We ran PBEsol+D3(BJ) on KCdSbCl6 (space group P312) and found that its theoretical bandgap energy is 3.26 eV.
When MnRh2Al3 (space group P4/mmm) (same cell size and shape as MnCo2Al3) is calculated with SOGGA, the theoretical bandgap energy is 0.00 eV.
When AgAl4 (space group C2/m) is calculated with hybrid DFT (HSE06), the theoretical bandgap energy is 0.00 eV.
Measurements on AgAlS2 (chalcopyrite, I-42d) find a band gap of 3.13 eV. We ran DSH on silver aluminum sulfide (AgAlS2) (space group P3m1) and found that its theoretical bandgap energy is 3.01 eV.
When K2ZrWO6 (space group Fm-3m) is calculated with hybrid DFT (HSE06), the theoretical bandgap energy is 3.28 eV.
When TaMnCoAl (space group F-43m) (4.5 GPa) is calculated with GW (G0W0 from HSE06), the theoretical bandgap energy is 0.72 eV.
We ran DD-r2SCANH on MgZnSe2 (space group R3m) (3 GPa) and found that its theoretical bandgap energy is 3.48 eV.
We ran HSEsol on Mg2Pd3Sb (space group P-3m1) (+2.4% biaxial strain in the (0001) plane, other dimensions held) and found that its theoretical bandgap energy is 0.00 eV.
We ran hybrid DFT (HSE06) on In4Sn (space group C2/m) (biaxially strained by -1.5% in the (001) plane) and found that its theoretical bandgap energy is 0.00 eV.
When HfPd3 (space group Pm-3m) is calculated with SCAN, the theoretical bandgap energy is 0.00 eV.
When Hf2P2Se (space group P-3m1) is calculated with GW (G0W0 from PBE), the theoretical bandgap energy is 0.42 eV.
We ran HSE03+SOC on ZrZnAl2 (space group Cmmm) and found that its theoretical bandgap energy is 0.00 eV.
When Ba2PtH4 (space group I4/mmm) (same cell size and shape as Sr2PtH4) is calculated with WC, the theoretical bandgap energy is 1.62 eV.
When GaB2N2P (space group I-4m2) (biaxially strained by -0.5% in the (110) plane) is calculated with hybrid DFT (HSE06), the theoretical bandgap energy is 1.88 eV.
Measurements on Sb2S3 (orthorhombic) find a band gap of 1.7 eV (0 K, approximate). We ran DFT (r2SCAN) on antimony trisulfide (Sb2S3) (space group Fdd2) (remark: doubtful: it relaxed to a cell whose proportions differ from the given one's by over 8%) and found that its theoretical bandgap energy is 1.44 eV.
When RbNaAuBi (space group Ama2) is calculated with DFT (LDA), the theoretical bandgap energy is 0.61 eV.
Experiment gives unstrained InPS4 (I-4) a band gap of 3.44 eV. We ran hybrid DFT (HSE06) on InPS4 (space group I-4) (+1.5% strain applied along the [001] axis) and found that its theoretical bandgap energy is 3.54 eV.
When SrInGeH (space group P3m1) is calculated with GW (G0W0 from HSE06), the theoretical bandgap energy is 1.07 eV.
When CdI2-type vanadium diiodide is calculated with HSE06+D3(BJ), the theoretical bandgap energy is 3.51 eV.
We ran DFT-PBEsol on Zn2Cd4SeTe5 (space group P3m1) and found that its theoretical bandgap energy is 0.46 eV.
When ScAgO2 (R-3m) is measured, the optical gap is 3.8 eV (powder, diffuse reflectance). We ran DFT-PBEsol on ScAgO2 (space group P63/mmc) and found that its theoretical bandgap energy is 2.21 eV.
When Ge4RuP4 (space group P1) is calculated with TPSS, the theoretical bandgap energy is 1.14 eV.
When LuSc3S4F4 (space group I4mm) is calculated with PBE0+SOC, the theoretical bandgap energy is 2.39 eV.
When In7AlP8 (space group R3m) (same cell size and shape as In7AlAs8) is calculated with PBE0-1/3, the theoretical bandgap energy is 2.02 eV.